First-principles data

| Crystal | Symmetry | System | Functional | Remark | Result | experiment |
|---|---|---|---|---|---|---|
| Ta-Pd-Pt compound Ta10PdPt | C2/m | - | rSCAN | doubtful: it includes the strain energy of another functional's geometry | E_form -0.16 eV/atom | - |
| Y2O3 (yttrium oxide) | P63/mmc | - | DFT (LDA) | - | wavenumber of the lowest-lying optical phonon at the Brillouin zone centre (negative if imaginary) -74.93 cm^-1 | - |
| RbAg2CuS2 | I4/mmm | - | mBJ | - | calculated minimum direct band gap 2.050 eV | - |
| Nb2WMo | P4/mmm | - | DFT (PBEsol) | - | mean atomic volume 16.4 Å³ per atom | - |
| Rb2AuI (rubidium gold iodide) | R3m | - | PBEsol+D3(BJ)+SOC | - | calculated minimum direct band gap 2.692 eV | - |
| Cd1 S1 Se5 Zn5 | Cm | - | PET-OMAD-S (machine-learned potential) | without LO-TO splitting | maximum zone-center phonon frequency (no LO-TO splitting) 305 cm^-1 | - |
| Rb2ZnCl2Br2 | I4/mmm | - | DFT (r2SCAN) | - | electron effective mass 0.49 m0 | - |
| Ag1 Cu1 Se4 Si1 Zn1 | I-4 | - | DFT (r2SCAN) | - | E_form -0.46 eV/atom | - |
| La-In-Al compound La3In2Al | P-3m1 | - | DFT (LDA) | - | density of states within about 0.2 eV of the Fermi energy 0.529 states/eV per atom | - |
| Ti2SiC | P4/mmm | - | PET-MAD-S 1.6 (machine-learned potential) | doubtful: the cell and its end members may not have kept one structure | mixing enthalpy with respect to Fm-3m TiC and Fm-3m TiSi 418.5 meV atom⁻¹ | - |
| Ta-Pd compound Ta3Pd2 | I4/mmm | - | WC | - | density of states within about 0.2 eV of the Fermi energy 0.686 states/eV per atom | - |
| wurtzite GaP | P63mc | - | WC | - | mean atomic volume 20.5 Å³ per atom | GaP (F-43m): volume 20.24 Å³/atom (diffraction) |
| LiAlS2 (lithium aluminum disulfide) | P-4m2 | - | DFT (LDA) | - | electron effective mass 0.46 m0 | - |
| Cd3Zn4Te7 (cadmium zinc telluride) | R3m | - | DFT (PBEsol) | without LO-TO splitting | maximum zone-center phonon frequency (no LO-TO splitting) 195 cm^-1 | - |
| Al5AsSb4 | R3m | +2.25% shear strain between [0001] and [11-20] | hybrid DFT (HSE06) | - | calculated band gap 1.09 eV | - |
| CdFe2SiP | I4mm | - | DFT (r2SCAN) | doubtful: the average over energy may be far from the value at the Fermi level itself, and can even change the other way | density of states within about 0.2 eV of the Fermi energy 0.792 states/eV per atom | - |
| AgBSe2 | Cc | at 8 GPa | DFT (LDA) | - | calculated band gap 0.24 eV | - |
| Hf2ZrSSe5 | Cm | - | HSE06+D3 | - | wavenumber of the lowest-lying optical phonon at the Brillouin zone centre (negative if imaginary) 57.00 cm^-1 | - |
| MoB3 (molybdenum triboride) | R-3m | - | hybrid DFT (HSE06) | - | mean atomic volume 9.0 Å³ per atom | - |
| Br1 Cd1 I5 K1 Sb1 | P1 | - | HISS | - | mean atomic volume 43.3 Å³ per atom | - |
| ordered Sc0.2In0.6Al0.2N | R3m | +2% uniaxial strain along [1-100] | r2SCAN+D3(BJ) | - | mean atomic volume 14.3 Å³ per atom | - |
| Sr3CuAg2As3 | R32 | at 6 GPa | DFT (r2SCAN) | - | change in cell volume -8.506 % | - |
| ordered La2YSn0.5Si0.5C | I4/mmm | - | HISS | - | mean atomic volume 26.2 Å³ per atom | - |
| Sc3CoAl3Ge2 (scandium cobalt aluminum germanide) | P-62m | - | SevenNet-l3i5 (machine-learned potential) | without LO-TO splitting | maximum zone-center phonon frequency (no LO-TO splitting) 377 cm^-1 | - |
| SnGeS4 | I-4 | +4.5% biaxial strain in the (100) plane, other dimensions held | hybrid DFT (HSE06) | without LO-TO splitting | maximum zone-center phonon frequency (no LO-TO splitting) 387 cm^-1 | - |
| Sr2N2Cl | C2/c | - | DFT (PBEsol) | - | density of states within about 0.4 eV of the Fermi energy 0.385 states/eV per atom | - |
| Ti2FeIr2PdAl2 | P-4m2 | -1% biaxial strain in the (001) plane | AM05 | - | density of states within about 0.2 eV of the Fermi energy 0.493 states/eV per atom; spin polarization around the Fermi energy 30.37 %; maximum spin magnetic moment on a single atom 0.735 Bohr magnetons | - |
| Zr2N2Te | P63/mmc | +2% biaxial strain in the (0001) plane | PET-MAD-S 1.6 (machine-learned potential) | - | mean atomic volume 17.2 Å³ per atom | - |
| ordered In0.5Ga0.5As0.5P0.5 | R3m | - | PET-OMat-S (machine-learned potential) | - | E_form -0.15 eV/atom | - |
| LuCdPO | R-3m | - | MACE-MPA-0 (machine-learned potential) | - | mean atomic volume 17.8 Å³ per atom | - |
| TiRh2Al3 | P4/mmm | - | HISS | - | calculated band gap 0.00 eV | - |
| Cu2ZnI4 (copper zinc iodide) | P-42m | - | DFT (LDA) | - | mean atomic volume 28.5 Å³ per atom | - |